Compound  Space group  Case  Functional  Remark  Bulk resistivity at room temperature [μΩ-cm]  measured
trigonal Mo2Ta  P-3m1  -  DFT (PBEsol)  -  4.4  -
TiAl3  I4/mmm  on the lattice of VAl3  DFT (r2SCAN)  -  8.1  TiAl3 (I4/mmm): resistivity = 20 μΩ cm (film, approximate value)
AlB2-type ZrB2  -  -  DFT (r2SCAN)  -  5.2  resistivity = 9.2 μΩ cm (hexagonal)
B2 AlCo  Pm-3m  +2.25% uniaxial strain along [110], other dimensions held  DFT (PBEsol)  -  4.1  unstrained AlCo (Pm-3m): resistivity = 14 μΩ cm (295 K)
hexagonal Nb2TaCN2  P-6m2  -  DFT (PBEsol)  -  17.8  -
fcc Ca  Fm-3m  at 1 GPa  DFT (r2SCAN)  -  6.9  Ca (Fm-3m) at ambient pressure: resistivity = 3.6 μΩ cm (298 K, conductivity)
tetragonal HfTiCO  P4/mmm  on the lattice of TiHfCN  DFT (PBEsol)  -  20.2  -
cubic ordered Nb0.5Ta0.5Mo  Fm-3m  -  DFT (r2SCAN)  -  4.6  -
face-centered tetragonal In  -  at 1.5 GPa  DFT (r2SCAN)  doubtful  8.9  In (tetragonal, In type, I4/mmm) at ambient pressure: resistivity = 8 μΩ cm
B1 HfC  -  -  DFT (PBEsol)  -  13.5  resistivity = 37 μΩ cm (295 K, handbook value)
CsCl-type RhY  -  -  DFT (r2SCAN)  -  6.2  -
CsCl-type AgSc  -  -  DFT (r2SCAN)  -  18.9  -
CuAl2-type NiTa2  -  -  DFT (PBEsol)  -  46.1  -
WC-type MoP  -  +4.5% biaxial strain in the (10-10) plane, other dimensions held  DFT (PBEsol)  -  15.5  -
A15 Nb3Sb  -  at 9 GPa  DFT (r2SCAN)  doubtful  59.4  Nb3Sb (Pm-3n) at ambient pressure: resistivity = 70 μΩ cm (single crystal, 295 K, spot-welded leads)
tetragonal HfTi3CN3  P4mm  -  DFT (PBEsol)  -  26.6  -